Simulation summary

At the PBE level, As2 Co1 Li2 Mn1 [No. 115] (-1.2% isotropic strain within the (001) plane) (remark: doubtful) shows an atomic volume of 15 Å³/atom.
According to r²SCAN+rVV10, CrSe2 [P63/mmc] (+2% biaxial strain in the (0001) plane) has an atomic volume of 20 Å³/atom.
At the PBE level, bcc Ti shows an atomic volume of 17 Å³/atom. Measurements on it find a volume of 17.68 Å³/atom (298 K, diffraction).
At the PBE level, AuIn [P-3m1] shows an atomic volume of 24 Å³/atom.
According to r2SCAN, Hf1 N2 Ti1 [No. 59] has an atomic volume of 11 Å³/atom.
According to PBEsol, Eu1 N2 Si1 [No. 156] has an atomic volume of 13 Å³/atom.
According to PBE, B1 N6 Sc2 Y3 [No. 156] has an atomic volume of 12 Å³/atom.
According to PET-MAD-S 1.6 (machine-learned potential), Ag1 Au3 Cu2 Sn2 [No. 6] (-3% isotropic strain within the (001) plane) has an atomic volume of 18 Å³/atom.